{"compound": "YbPO4", "space_group": "I41/a", "method": "r²SCAN", "volume per atom [Å3/atom]": 10.5, "expt.": "YbPO4 (I41/amd): volume = 11.52 Å³/atom (diffraction)"}
{"compound": "C13H17NO4", "space_group": "P-1", "method": "r2SCAN+rVV10", "volume per atom [Å3/atom]": 8.7}
{"compound": "monoclinic Ca8CuSn2", "space_group": "C2/m, #12", "method": "r²SCAN", "volume per atom [Å3/atom]": 31.7}
{"compound": "Zn2Ga3Al4", "space_group": "C2/m", "method": "r²SCAN", "volume per atom [Å3/atom]": 16.0}
{"compound": "hexagonal MgCuIn", "space_group": "P-62m, #189", "method": "r²SCAN", "volume per atom [Å3/atom]": 18.1}
{"compound": "trigonal SrLa2", "space_group": "P-3m1, #164", "method": "r²SCAN", "volume per atom [Å3/atom]": 44.4}
{"compound": "CaSe2", "space_group": "Pa-3", "method": "r2SCAN+rVV10", "volume per atom [Å3/atom]": 27.9}
{"compound": "cubic Cs4TlMn3Br12", "space_group": "Im-3m, #229", "method": "r2SCAN+U+rVV10", "volume per atom [Å3/atom]": 32.8}
{"compound": "orthorhombic Th2S3", "space_group": "Pnma, #62", "method": "r²SCAN", "volume per atom [Å3/atom]": 23.5, "expt.": "volume = 23.61 Å³/atom (diffraction)"}
{"compound": "rhombohedral Li2NpMoO6", "space_group": "R3, #146", "method": "r²SCAN", "volume per atom [Å3/atom]": 11.4}
{"compound": "orthorhombic Mg2SiTe4", "space_group": "Pnma, #62", "method": "r2SCAN+rVV10", "volume per atom [Å3/atom]": 29.7}
{"compound": "monoclinic Fe2O(CO3)2", "space_group": "C2/c, #15", "method": "r2SCAN+U+rVV10", "volume per atom [Å3/atom]": 12.3}
{"compound": "monoclinic EuTiV2O8", "space_group": "C2, #5", "method": "r²SCAN", "volume per atom [Å3/atom]": 14.0}
{"compound": "triclinic CsHg2InBr8", "space_group": "P-1, #2", "method": "r2SCAN+rVV10", "volume per atom [Å3/atom]": 32.6}
{"compound": "triclinic C14H10Co2O10", "space_group": "P-1, #2", "method": "r2SCAN+rVV10", "volume per atom [Å3/atom]": 11.6}
{"compound": "cubic RuPdAl2", "space_group": "Fm-3m, #225", "method": "r²SCAN", "volume per atom [Å3/atom]": 13.5}
{"compound": "CoPt4Zn", "space_group": "P4/mmm", "method": "r²SCAN", "volume per atom [Å3/atom]": 14.3}
{"compound": "rhombohedral RbScGa2Cl6", "space_group": "R3, #146", "method": "r2SCAN+rVV10", "volume per atom [Å3/atom]": 29.4}
{"compound": "cubic Co4InSe8", "space_group": "F-43m, #216", "method": "r²SCAN", "volume per atom [Å3/atom]": 20.6}
{"compound": "monoclinic KCuSnTe3", "space_group": "P21/m, #11", "method": "r2SCAN+rVV10", "volume per atom [Å3/atom]": 31.7}
{"compound": "tetragonal Mg6Rh2Cu", "space_group": "P42/mnm, #136", "method": "r²SCAN", "volume per atom [Å3/atom]": 16.8}
{"compound": "cubic SrPt4Sn", "space_group": "F-43m, #216", "method": "r²SCAN", "volume per atom [Å3/atom]": 19.0}
{"compound": "tetragonal CaMg6MnO8", "space_group": "P4/mmm, #123", "method": "r2SCAN+U", "volume per atom [Å3/atom]": 10.2}
{"compound": "BaIn6Br8", "space_group": "P-3", "method": "r2SCAN+rVV10", "volume per atom [Å3/atom]": 32.9}
{"compound": "triclinic C3H7O8Yb", "space_group": "P-1, #2", "method": "r2SCAN+rVV10", "volume per atom [Å3/atom]": 9.5}
{"compound": "triclinic Cu2Mn3Sn(PO4)6", "space_group": "P1, #1", "method": "r2SCAN+U", "volume per atom [Å3/atom]": 12.0}
{"compound": "monoclinic SrUO2(TeO3)2", "space_group": "C2/m, #12", "method": "r2SCAN+rVV10", "volume per atom [Å3/atom]": 16.0}
{"compound": "SmAgSi", "space_group": "P-62m", "method": "r²SCAN", "volume per atom [Å3/atom]": 20.9}
{"compound": "tetragonal Mg2Rh4GaSi", "space_group": "P4/mmm, #123", "method": "r²SCAN", "volume per atom [Å3/atom]": 13.5}
{"compound": "monoclinic SrPtAu11", "space_group": "C2/m, #12", "method": "r²SCAN", "volume per atom [Å3/atom]": 19.2}
{"compound": "La3CoSb", "space_group": "Pnma", "method": "r2SCAN+rVV10", "volume per atom [Å3/atom]": 29.2}
{"compound": "hexagonal ZrN", "space_group": "P63/mmc, #194", "method": "r²SCAN", "volume per atom [Å3/atom]": 12.1, "expt.": "ZrN (Fm-3m): volume = 11.99 Å³/atom (diffraction)"}